Computed values

Within DFT-PBEsol, tetragonal CdPb4S5 (space group #139) (+2% uniaxial strain along [100]) is found to have a computed smallest direct gap of 0.548 eV.

monoclinic Li2YScSe4 (space group #10) was studied in WC, where its computed smallest direct gap equals 1.181 eV.

tetragonal AgHgPS4 (space group #82) was studied in BEEF-vdW, where its computed smallest direct gap equals 1.722 eV. As measured, AgHgPS4 (Pc) has a band gap of 2.63 eV (optical band gap).

tetragonal ordered Zn0.4Hg0.6Te (space group #119) (on the lattice of Cd2Hg3Te5) was studied in B3LYP, where its computed smallest direct gap equals 0.545 eV.

orthorhombic SrCaY4O8 (space group #38) (-2.4% biaxial strain in the (001) plane) was studied in DFT-PBEsol, where its computed smallest direct gap equals 2.964 eV.

orthorhombic InB3N4 (space group #38) was studied in optB88-vdW, where its computed smallest direct gap equals 0.495 eV.

Within HSE06+D3(BJ), C4S6 (space group P21/c) is found to have a computed smallest direct gap of 2.361 eV and a direction-averaged hole mass m_h (harmonic mean) of 1.840 m₀.

wurtzite lithium bromide (at 1.5 GPa) was studied in HSE06@PBE, where its computed smallest direct gap equals 6.227 eV. Experiment gives LiBr (NaCl structure, Fm-3m) at ambient pressure a band gap of 7.6 eV.

orthorhombic B3AlSb4 (space group #38) was studied in B3LYP (remark: doubtful), where its computed smallest direct gap equals 1.353 eV.

cubic Ag2HfSeO6 (space group #225) (on the lattice of Ag2HfTeO6) was studied in DFT-HSE06, where its computed smallest direct gap equals 2.497 eV and its direction-averaged hole mass m_h (harmonic mean) equals 1.926 m₀.

Within DFT-PBEsol, chalcopyrite silver aluminum diselenide (-0.5% uniaxial strain along [001]) is found to have a computed smallest direct gap of 1.081 eV. As measured, unstrained AgAlSe2 (I-42d) has a band gap of 2.55 eV.

monoclinic C4HClN2S2 (space group #14) (at 1.5 GPa) was studied in rVV10, where its computed smallest direct gap equals 1.426 eV.

monoclinic Y4Hf3Si3O18 (space group #8) (on the lattice of Y4Hf3Ti3O18) was studied in DFT-HSE06, where its computed smallest direct gap equals 5.157 eV.

Within optB88-vdW, triclinic Ag3AuCd2O8 (space group #2) is found to have a computed smallest direct gap of 0.965 eV.

Within vdW-DF-cx, triclinic C46H26Br6N8O12 (space group #2) (at 2 GPa) is found to have a computed smallest direct gap of 1.268 eV.

Within DD-RSH-CAM, tetragonal zinc(II) selenide (ZnSe) (space group #136) (+1.5% biaxial strain in the (100) plane) is found to have a computed smallest direct gap of 2.790 eV. In the lab, unstrained ZnSe (F-43m) shows a band gap of 2.6 eV (0 K).

Within EV93, rhombohedral Mg7S2Se2Te3 (space group #160) (-1.5% biaxial strain in the (11-20) plane) is found to have a computed smallest direct gap of 2.219 eV.

Within evGW0@r2SCAN, trigonal SrNiSeO6 (space group #149) (on the lattice of SrNiTeO6) is found to have a computed smallest direct gap of 2.999 eV.

Within GW (G0W0 from r2SCAN), Sn4TeS7 (space group P3m1) (+1.5% biaxial strain in the (0001) plane) is found to have a computed smallest direct gap of 1.787 eV.

Within DFT-HSE06, chalcopyrite silver aluminum disulfide (space group #122) (+4.5% shear strain between [110] and [001]) is found to have a computed smallest direct gap of 3.149 eV, a total energy per atom referenced to zero strain of 3.318 meV atom⁻¹ and a τ_shear of 1.295 GPa. In experiments on AgAlS2 (I-42d), the band gap is 3.19 eV (the energy of the direct band-edge exciton, at 300 K, by thermoreflectance spectroscopy, on a single crystal).

monoclinic C6HF5O (space group #9) was studied in PBEsol0, where its computed smallest direct gap equals 5.010 eV.

Within HSE06@PBE, orthorhombic GeSi2O6 (space group #21) (+0.8% biaxial strain in the (001) plane) is found to have a computed smallest direct gap of 6.711 eV.

C7H5P (space group Pc) was studied in r2SCAN+D3(BJ), where its computed smallest direct gap equals 3.393 eV.

Within r2SCAN0, triclinic C4H6O2S2 (space group #2) is found to have a computed smallest direct gap of 4.863 eV.